DFT results

Ta6CrRu5 (space group Cmmm) | DFT-r2SCAN | V/N 15.5 A^3/atom
Np2O4F (space group R-3m) | DFT-r2SCAN | V/N 13.5 A^3/atom
monoclinic Pt8InAl2 (space group C2/m, no. 12) | DFT-r2SCAN | V/N 15.4 A^3/atom
tetragonal TiNb2Ge2 (space group P4/mbm, no. 127) | DFT-r2SCAN | V/N 16.4 A^3/atom
La2MnFe2 (space group C2/m) | DFT-r2SCAN | V/N 22.4 A^3/atom
triclinic C13H13ClN2OS (space group P-1, no. 2) | r2SCAN+rVV10 | V/N 10.5 A^3/atom
tetragonal Pd8Zn2Se (space group P4/mmm, no. 123) | DFT-r2SCAN | V/N 15.2 A^3/atom
C15 LaRu2 (space group Fd-3m) | DFT-r2SCAN | V/N 18.9 A^3/atom; vs experiment: volume = 19.05 Å³/atom (diffraction)
hexagonal LaCu2Zn3 (space group P6/mmm, no. 191) | DFT-r2SCAN | V/N 16.8 A^3/atom
Cs2CdPdCl6 (space group I4/mmm) | r2SCAN+rVV10 | V/N 28.1 A^3/atom
Nb12MnAl3 (space group Pmmm) | DFT-r2SCAN | V/N 17.3 A^3/atom
tetragonal ordered LaMg0.5Zn1.5In2 (space group P-4m2, no. 115) | DFT-r2SCAN | V/N 23.6 A^3/atom
tetragonal CaAgAsO4 (space group I-4, no. 82) | DFT-r2SCAN | V/N 17.7 A^3/atom
tetragonal VMo5Cr4 (space group P4/mmm, no. 123) | DFT-r2SCAN | V/N 13.8 A^3/atom
monoclinic LiInGe2O6 (space group C2/c, no. 15) | DFT-r2SCAN | V/N 12.1 A^3/atom
monoclinic Co7Ni2Ir (space group C2/m, no. 12) | DFT-r2SCAN | V/N 11.2 A^3/atom
monoclinic Y2PdZn (space group P2_1/m, no. 11) | DFT-r2SCAN | V/N 22.8 A^3/atom
trigonal Th2CH2 (space group P-3m1, no. 164) | DFT-r2SCAN | V/N 15.9 A^3/atom
hexagonal CaAl2Ge2 (space group P6_3/mmc, no. 194) | DFT-r2SCAN | V/N 21.7 A^3/atom; vs experiment: CaAl2Ge2 (P-3m1): volume = 21.68 Å³/atom (293 K, diffraction)
hexagonal AuCN (space group P6mm, no. 183) | r2SCAN+rVV10 | V/N 16.2 A^3/atom
monoclinic Au4GaBi2Sb (space group P2/m, no. 10) | DFT-r2SCAN | V/N 23.1 A^3/atom
HgBr2·H2O (space group Cmc21) | r2SCAN+rVV10 | V/N 23.0 A^3/atom
hexagonal SrPdAu4 (space group P-6m2, no. 187) | DFT-r2SCAN | V/N 20.7 A^3/atom
trigonal TlAgPuBr6 (space group P-31c, no. 163) | r2SCAN+U | V/N 36.5 A^3/atom
tetragonal Cs2GaBr5 (space group I4mm, no. 107) | r2SCAN+rVV10 | V/N 38.0 A^3/atom
orthorhombic CaY2Te4 (space group Cmcm, no. 63) | r2SCAN+rVV10 | V/N 33.0 A^3/atom
monoclinic C12H18N2S4 (space group P2_1/c, no. 14) | r2SCAN+rVV10 | V/N 9.8 A^3/atom; vs experiment: volume = 10.36 Å³/atom (293 K, diffraction)
monoclinic BaBi3 (space group C2/m, no. 12) | r2SCAN+rVV10 | V/N 37.2 A^3/atom
triclinic Na2CeCuCl8 (space group P-1, no. 2) | r2SCAN+rVV10 | V/N 25.2 A^3/atom
hexagonal SrMgAl4 (space group P6/mmm, no. 191) | DFT-r2SCAN | V/N 22.4 A^3/atom
orthorhombic (O2)ZrF5 (space group Cmmm, no. 65) | r2SCAN+rVV10 | V/N 13.9 A^3/atom
LaTi2Sn (space group Cmcm) | DFT-r2SCAN | V/N 24.6 A^3/atom